Calculated properties

yttrium orthoaluminate(11-20) surface [R-3c], 10.5-Å-thick slab
functional: DFT-PBEsol
average nearest-neighbor distance: 1.937 Å
geometric slab thickness excluding atomic radii: 9.779 Å
separation of the closest pair of atoms: 1.826 Å

iron palladium(11-20) surface [R-3m], 8.0-Å-thick slab
functional: DFT (LDA)
remark: doubtful: it includes the strain energy of another functional's geometry
surface energy per unit area: 2.23 J/m2

NbWTe3Se, sheet
functional: DFT-r2SCAN
work function: 5.06 eV

NiSi2 [Fm-3m], (111) surface, 15.7 Å film
functional: DFT-r2SCAN
work function: 4.71 eV
measured: NiSi2 (Fm-3m): work function = 5.03 eV

CdZrCSe(11-20) surface [P3m1], 4.0-Å-thick slab
functional: MACE-MPA-0 (machine-learned potential)
surface energy per unit area: 0.52 J/m2

Sr2TiTaO6 [P4/mmm]
functional: rSCAN
N(E) within ~0.4 eV of EF: 0.220 states/eV per atom

MgCd2Zn2Te5(010) surface [Imm2], 8.9-Å-thick slab
functional: DFT-PBEsol
average nearest-neighbor distance: 2.671 Å
geometric slab thickness excluding atomic radii: 7.327 Å
separation of the closest pair of atoms: 2.591 Å

zinc blende SnGe
functional: revPBE
N(E) within ~0.4 eV of EF: 0.087 states/eV per atom

Au5Sn [R32], palladium substituting for gold (PdAu) (next to 10 Au and 2 Sn), 5% Pd-doped
functional: DFT-r2SCAN
lattice parameter a: 5.111 Å
lattice parameter c: 14.63 Å
average of the 12 shortest interatomic distances from the doping site: 2.932 Å
relative change in mean atomic volume: -0.707 %

HfNbC2 [P4/mmm], tantalum substituting for hafnium (TaHf), 1 of 8 replaced
functional: DFT-r2SCAN
N(E) within ~0.4 eV of EF: 0.279 states/eV per atom

W2Mo2SSe7 [P3m1], neutral selenium vacancy (VSe) (site 4 of 7), periodic cell with 36 atoms
functional: r²SCAN+D3(BJ)
mean outward NN displacement Δr around the defect: -0.088 Å
largest host-atom relaxation distance: 0.096 Å

Li2AgSb [Cmcm], (100) surface, 12.1 Å film
functional: PBE+D3(BJ)
electron affinity χ: 2.89 eV

spinel ZnCr2Se4
functional: RPBE
largest atomic spin magnetic moment: 2.865 μ_B
measured: ordered moment = 3 μB (for Cr, 4.2 K)

Sr2RuFeO6 [Fm-3m]
functional: DFT-PBE
remark: not the ground state; doubtful
N(E) within ~0.4 eV of EF: 0.432 states/eV per atom

SnGeSiN4 [Pm], neutral tin vacancy (VSn) (site 1 of 2), periodic cell with 28 atoms
functional: DFT (LDA)
net μ_spin per cell: 3.999 μ_B
largest atomic spin magnetic moment: 0.799 μ_B

LaYScAlO6 [R3], barium substituting for lanthanum (BaLa), 1 of 4 replaced
functional: DFT-r2SCAN
net μ_spin per cell: 1 μ_B
largest atomic spin magnetic moment: 0.102 μ_B

InGa2Al2As5 [Cm]
functional: PET-OMAD-S (machine-learned potential)
Debye temperature (elastic): 303.8 K

In2GaAs2Sb(11-20) surface [P3m1], 4.4-Å-thick slab
functional: DFT-PBE
average nearest-neighbor distance: 2.577 Å
geometric slab thickness excluding atomic radii: 3.265 Å
separation of the closest pair of atoms: 2.439 Å

orthorhombic lead difluoride(010) surface, 5.8-Å-thick slab
functional: HSE06@PBE
valence band maximum below the vacuum level: 7.19 eV

SrAlGa3 [I-4m2]
functional: rev-vdW-DF2
remark: doubtful: it includes the strain energy of another functional's geometry
heat of formation: -0.41 eV per atom

B2CTe [P3m1]
functional: DFT-r2SCAN
N(E) within ~0.2 eV of EF: 0.196 states/eV per atom
Fermi velocity averaged over the Fermi surface: 6.549 10⁵ m/s

WGeSi(100) surface [Ibam], 4.0-Å-thick slab
functional: DFT (LDA)
work function: 4.99 eV

MgZnO2 [P4/mmm]
functional: PBE0@PBE
calculated minimum direct band gap: 4.917 eV
measured: MgZnO2 (alloy, P63mc): band gap = 4.5 eV (film)

2H-tantalum(IV) sulfide, nanosheet, 2 ML
functional: PBE+D3(BJ)
work function: 5.95 eV
measured: TaS2 (P63/mmc): work function = 5.6 eV

wurtzite aluminum nitride, carbon substituting for nitrogen (CN), biaxial ε∥ = +0.75% on (0001), doping level 1/18
functional: PBE+D3
largest atomic spin magnetic moment: 0.176 μ_B

AuZr2 [I4/mmm]
functional: DFT (LDA)
heat of formation: -0.44 eV per atom

MgY2 [R32], neutral Mg-on-Y antisite (next to 6 Mg and 6 Y), 24-atom cell, Y-rich
functional: DFT-PBEsol
defect formation enthalpy ΔHf: 0.11 eV

AuAl [P21/m], (010) surface, 8.7 Å film
functional: DFT-PBE
calculated VBM–CBM gap: 0.00 eV
measured: bulk AuAl (monoclinic B31, P21/m): band gap = 0 eV (metallic, no gap)

ZrGa2-type TiAl2, neutral aluminum vacancy (VAl) (site 3 of 3), in the titanium-rich limit, using a cell of 36 atoms
functional: DFT-PBEsol
defect formation enthalpy ΔHf: 1.91 eV

In5P4Sb(11-20) surface [R3m], 4.2-Å-thick slab
functional: DFT-PBEsol
valence band maximum below the vacuum level: 5.26 eV

NiTiTa2O8 [Imm2], tungsten substituting for tantalum (WTa) (site 2 of 2), 1 of 6 replaced
functional: DFT-PBE
calculated widest DOS gap near the Fermi level EF: 0.329 eV
calculated highest occupied to lowest unoccupied eigenvalue gap: 0.000 eV

CsMn2P2(101) surface [I4/mmm], 11.1-Å-thick slab
functional: DFT (LDA)
magnetic moment: 0.93 μ_B/atom